According to PET-MAD-S 1.6 (machine-learned potential), CdZn2S3 in I-4m2, No. 119 (+3% (001) biaxial strain) has a mean atomic volume of 21.8 A^3/atom.
At the PBEsol level, HP-bismuth oxide in P31c, No. 159 (-0.8% (0001) biaxial strain) shows a mean atomic volume of 15.2 A^3/atom. Experimentally, unstrained Bi2O3 (P-421c) has a volume of 16.91 Å³/atom (diffraction).